First-principles data

Crystal; Symmetry; Case; Functional; Remark; Result; measured
NiAs-type MgTe; P6_3/mmc; Ru substituting for Mg (RuMg), 1 out of 24; r2SCAN meta-GGA; -; "computed max. energy gap near EF 1.305 eV; computed E_gap (HOMO-LUMO) 1.305 eV"; undoped MgTe (phase not stated): band gap = 3.49 eV
Ca2Ga7Ge; P-4m2; neutral Ga vacancy (site 1 of 5), 30-atom cell, from the pure elements; HSE06 hybrid DFT; doubtful: it includes the strain energy of another functional's geometry; E_form 0.53 eV; -
Pt5SSe8Te; P3m1; neutral Pt vacancy (site 5 of 5), 45-atom cell; DFT-LDA; -; DOS near EF (about ±0.4 eV) 0.314 states/eV per atom; -
CaNb2O6 (010); C2/m; t_film = 5.7 Å; DFT (PBEsol); -; IP 6.53 eV; -
PrCd2; P6/mmm; -; DFT (PBEsol); -; formation energy per atom -0.34 eV atom⁻¹; formation enthalpy = -138 kJ/mol (powder, 298 K, solution calorimetry in liquid Sn)
Cd2HgSe3; R3; Zn substituting for Cd (ZnCd) (site 2 of 2), 1 out of 8; PET-OMat-S (machine-learned potential); -; ΔE_sub -0.10 eV; -
Ca4YIn5; P4/mmm; -; SevenNet-l3i5 (machine-learned potential); -; "Voigt–Reuss–Hill shear modulus 12.00 GPa; E_Hill 32.58 GPa; c11 45.11 GPa; c12 34.72 GPa; c13 34.25 GPa; c33 44.93 GPa"; -
Ge3Si2 (001); I4_1/amd; 7.0 Å slab, dangling bonds saturated with H; HSE06 hybrid DFT; -; IP 5.43 eV; -
ZnAlNO; Pca2_1; -; DFT (PBEsol); -; formation energy per atom -1.52 eV atom⁻¹; -
BaCeN2 (11-20); P6_3/mmc; t_film = 5.5 Å; HSE06 hybrid DFT; -; electron affinity (EA) 1.17 eV; -
InAl2NAs2 (010); Cm; t_film = 7.5 Å; DFT-LDA; -; computed smallest valence-to-conduction band gap at the same k-point 1.097 eV; -
ZrVPt6; P4/mmm; -; r2SCAN meta-GGA; -; "length of lattice vector a 3.966 angstrom; c-axis length 7.927 angstrom"; -